Computed values

Within vdW-DF-cx, a neutral Ca vacancy in CaZn4Al2 in I4/mmm (28-atom cell) is found to have a mean density of states in a window of roughly ±0.4 eV centred on EF of 0.332 states/eV per atom.
Experimentally, ZnTe (F-43m) has a band gap of 2.26 eV. Within HSE06 hybrid DFT, zinc-blende ZnTe is found to have a calculated widest gap in the density of states around EF of 2.221 eV and a calculated HOMO-LUMO energy gap ΔEHL of 2.221 eV.
NiCuCo₃ in Cm was studied in DFT (PBEsol), where its K0 equals 221 GPa.
Within r2SCAN-L, InTi₃N in C2/m is found to have a mean density of states in a window of roughly ±0.2 eV centred on EF of 0.662 states/eV per atom.
A neutral Sn vacancy in Zr6PdSn2 in P31m (27-atom cell) was studied in r2SCAN meta-GGA, where its average outward breathing displacement of the defect's nearest neighbours equals -0.056 Å and its largest host-atom relaxation distance equals 0.119 Å.
Within DFT (PBEsol), ZrLi₂Na₂O₄ in C2/m (remark: doubtful) is found to have a harmonic average of the effective mass of holes over crystal directions of 1.401 m0.
BiIr₂O₆ in P3̄1m was studied in r2SCAN meta-GGA (remark: not the ground state), where its volume equals 12.8 A^3/atom.
Within PBEsol+D3(BJ), B3PAsSb in Cm is found to have a calculated smallest direct gap of 1.099 eV.
Sc4PdCu2Ga in R-3m was studied in HISS, where its mean density of states in a window of roughly ±0.2 eV centred on EF equals 0.524 states/eV per atom.
Within HSE06 hybrid DFT, the neutral O interstitial in Ir₄ScY₃ in P4/mmm (periodic cell with 32 atoms) is found to have a mean density of states in a window of roughly ±0.4 eV centred on EF of 0.279 states/eV per atom.
Within DFT (PBEsol), Al₂S₂Se in I4₁md is found to have a volume of 24.0 A^3/atom.
A Pt substitutional on Ni in NiY₂Ge₃ in P6/mmm (1 out of 4) was studied in DFT-LDA, where its mean density of states in a window of roughly ±0.4 eV centred on EF equals 0.382 states/eV per atom.
GaZn₇Ag₃Sr₃ in P1̄ (intermediate pair configuration) was studied in HSE06 hybrid DFT (remark: doubtful: it includes the strain energy of another functional's geometry), where its pair association energy (negative favors association) equals 0.014 eV.
Within DFT-LDA, the neutral Pb vacancy (site 3 of 3) in Zn₂Pb₃S₅ in Cm (periodic cell with 30 atoms) is found to have a calculated widest gap in the density of states around EF of 1.131 eV and a calculated HOMO-LUMO energy gap ΔEHL of 0.000 eV.
Within DFT (PBEsol), a neutral Fe vacancy (11-fold site) in FeNiB in Pmma (36-atom cell, from the pure elements) is found to have an E_f of 1.46 eV.
Within HSE06 hybrid DFT, the (001) surface of Cu₅Pt₂ in C2/c (13.6-Å-thick slab) is found to have a calculated VBM–CBM gap of 0.00 eV.
Within r2SCAN meta-GGA, AlAgY in P6̄2m is found to have a unit-cell edge length a of 7.224 Å, a lattice parameter c of 4.231 Å, a density of 5.829 g cm⁻³, an avg. NN distance rNN of 2.836 Å and a separation of the closest pair of atoms of 2.713 Å.
A Be substitutional on Hg in zinc-blende HgSe (1 out of 16) was studied in AM05 (remark: doubtful: it includes the strain energy of another functional's geometry), where its substitutional energy equals -0.61 eV.
Within vdW-DF3-opt2, the (112̄0) surface of GaNaSi in P6₃/mmc (8.2-Å-thick slab) is found to have a calculated VBM–CBM gap of 0.41 eV.
In the lab, bulk ZnLiAs (F-43m) shows a band gap of 1.51 eV. The (110) surface of Nowotny–Juza ZnLiAs (12.5-Å-thick slab) was studied in HISS+SOC, where its calculated VBM–CBM gap equals 1.88 eV.
Neutral antisite Ni on the Ta sublattice (site 2 of 2) in NiTa₃S₆ in P6₃22 (periodic cell with 40 atoms) was studied in r2SCAN meta-GGA, where its average outward breathing displacement of the defect's nearest neighbours equals 0.007 Å and its largest host-atom relaxation distance equals 0.070 Å.
The (001) surface of AuRbSeS₂ in C2/c (13.7-Å-thick slab) was studied in DFT (PBEsol), where its electron affinity equals 3.35 eV.
Hg substituting for Zn in Zr3Pt2PdZn3 in P31m (1 in 9) was studied in DFT (PBEsol), where its substitutional energy equals 0.28 eV.
YSc5Ga6O18 in P3 was studied in MACE-MPA-0 (machine-learned potential), where its formation enthalpy equals -2.86 eV atom⁻¹.
Within HSE06 hybrid DFT, CoRu3GeSi3 in R3 is found to have a net magnetization of 0.13 μB/atom.
Within r2SCAN meta-GGA, the (112̄0) surface of Nb₂CN in P3m1 (6.2-Å-thick slab) is found to have an electron work function of 3.73 eV.
A neutral I vacancy (site 1 of 2) in a sheet of ZrI2 (36-atom cell) was studied in r2SCAN meta-GGA, where its electron affinity equals 3.66 eV.
A neutral Ru-on-Al antisite (site 4 of 6) in Ru3IrCu2Al6 in P4mm (48-atom cell) was studied in r2SCAN meta-GGA, where its average outward breathing displacement of the defect's nearest neighbours equals 0.079 Å and its largest host-atom relaxation distance equals 0.196 Å.
Within r2SCAN meta-GGA, Ti₅Si in R32 is found to have a mean density of states in a window of roughly ±0.2 eV centred on EF of 0.797 states/eV per atom.
Cr₂CaO₆ in C2/m was studied in BLYP (remark: doubtful: it includes the strain energy of another functional's geometry), where its formation enthalpy equals -2.28 eV atom⁻¹.
A Ti substitutional on Sc in Au₂IrSc in P4/mmm (1 out of 8) was studied in r2SCAN meta-GGA, where its mean density of states in a window of roughly ±0.4 eV centred on EF equals 0.261 states/eV per atom.
Within r2SCAN meta-GGA, the neutral H interstitial in Zn₃Cd₂MgO₆ in Pm (periodic cell with 24 atoms) is found to have a largest host-atom relaxation distance of 0.328 Å.